C4H10N2O4 [Pccn], -1% biaxial strain in the (010) plane by r2SCAN+D3(BJ) (remark: doubtful) → orientationally averaged effective hole mass (harmonic average) 6.400 m0
Zn₄InAlO₇ [P6₃/mmc, No. 194], uniaxial [1-100] strain of -2.4%, laterally clamped by DFT (r2SCAN) → electron effective mass 0.27 m0
Pd₃Si₄ [R-3m, No. 166], -1.2% equibiaxial strain in (0001) by DFT (r2SCAN) → lattice constant a 3.753 Å, c 26.79 Å, theoretical density 6.579 g cm⁻³, mean nearest-neighbour (NN) spacing 2.482 Å, shortest Si–neighbor distance in the first coordination shell 2.456 Å, longest Si–X distance (X = first-shell neighbor) 2.568 Å
FeB [Cmcm], +1% uniaxial strain along [010] by DFT (PBEsol) → net magnetic moment μ 0.6 μB per atom; vs experiment: unstrained FeB (FeB type, Pnma): saturation moment per atom = 0.56 μB (bulk magnetic measurements)
WO3 [P4/nmm], +6.75% shear strain between [100] and [001] by vdW-DF3-opt2 (remark: doubtful) → orientationally averaged effective hole mass (harmonic average) 1.671 m0
Hf₂TaZrS₈ [P3m1, No. 156] by r2SCAN-L → density of states N(E) averaged over approximately E_F ± 0.4 eV 0.246 states/eV per atom
Mn₂CoMg [F-43m, No. 216] by SOGGA (remark: not the ground state) → net magnetic moment μ 1.8 μB per atom
ditantalum pentoxide [C2/m, No. 12], +4.5% [001]/[010] shear strain by DFT (r2SCAN) (remark: doubtful: it relaxed to a cell whose proportions differ from the given one's by over 8%) → strong-absorption onset (α = 10 μm⁻¹) 4.239 eV, power reflection coefficient at 589 nm 11.30 %, optical constant n at 589 nm 2.013, extinction coefficient k at 589 nm 0.000, optical constant n at 193 nm 2.279, extinction coefficient k at 193 nm 1.108; vs experiment: unstrained Ta2O5 (phase not stated): refractive index = 2.28 (at 400 nm)
MoCoNi2Si5 [Imm2], +2% biaxial strain in the (100) plane by WC → calculated bandgap 0.0 eV
MgCdSc₃Ag [I4/mmm, No. 139], (110) biaxial strain, ε_∥ = +2%, ε_⊥ = 0 by DFT (PBEsol) → density of states N(E) averaged over approximately E_F ± 0.4 eV 1.050 states/eV per atom, E_strain 7.759 meV/atom, average of the two in-plane principal stresses (tension taken as positive) 2.816 GPa
4H-Ag [P63/mmc] by SCAN → cell volume per atom 17 Å3/atom; vs experiment: volume = 18.04 Å³/atom (diffraction)
Au2GeSe3 [Imm2] by PET-OMat-S (machine-learned potential) → Voigt–Reuss–Hill shear modulus 13.92 GPa, Hill-averaged Young's modulus 38.46 GPa, Poisson's ratio (Hill) 0.381, longitudinal wave speed c_L in a polycrystal 3.123 km/s, transverse sound velocity v_t of the polycrystalline aggregate 1.368 km/s, Debye temperature derived from elastic moduli 154.9 K
Li6UO6 [R-3m], +3% biaxial strain in the (0001) plane, other dimensions held by r2SCAN+D4 → E_strain 12.87 meV/atom, average of the two in-plane principal stresses (tension taken as positive) 5.716 GPa
PtAgCu₂Al₆ [P3m1, No. 156] by DFT (PBEsol) → density of states N(E) averaged over approximately E_F ± 0.2 eV 0.295 states/eV per atom
Na₃BiAs₆Se₁₂ [P-3, No. 147] by r2SCAN+rVV10 → orientationally averaged effective hole mass (harmonic average) 0.851 m0
Pd₆SiC₂ [P-6, No. 174] by MS-B86bl → cell volume per atom 13 Å3/atom
ZnCoS2 [P-4m2], on the lattice of ZnCoSe2 by vdW-DF2 → net magnetic moment μ 0.0 μB per atom
Fe2Pd9Bi [I4/mmm], at 10 GPa by DFT (r2SCAN) (remark: not the ground state) → net magnetic moment μ 0.8 μB per atom
La2RhPdB2N2 [C222] by DFT (r2SCAN) → ΔE_f -1.2 eV per atom
Sr₃Ca₃Pb₁₀ [C2, No. 5], at the lattice parameters of Sr₃Ca₃Sn₁₀ by hybrid DFT (HSE06) → density of states N(E) averaged over approximately E_F ± 0.4 eV 0.381 states/eV per atom
Hf2Ti2MoIr3 [I-4m2], -0.5% biaxial strain in the (001) plane by DFT (PBEsol) (remark: doubtful: the average over energy may be far from the value at the Fermi level itself, and can even change the other way) → density of states N(E) averaged over approximately E_F ± 0.2 eV 0.506 states/eV per atom
AgSn₂Se₃ [Immm, No. 71] by DFT (r2SCAN) → cell volume per atom 24 Å3/atom
gallium orthotantalate [P1, No. 1] by SOGGA (remark: doubtful) → orientationally averaged effective hole mass (harmonic average) 8.606 m0
Ti₃S₄SeTe [P3m1, No. 156], external pressure of 2 GPa by DFT-LDA → density of states N(E) averaged over approximately E_F ± 0.2 eV 0.338 states/eV per atom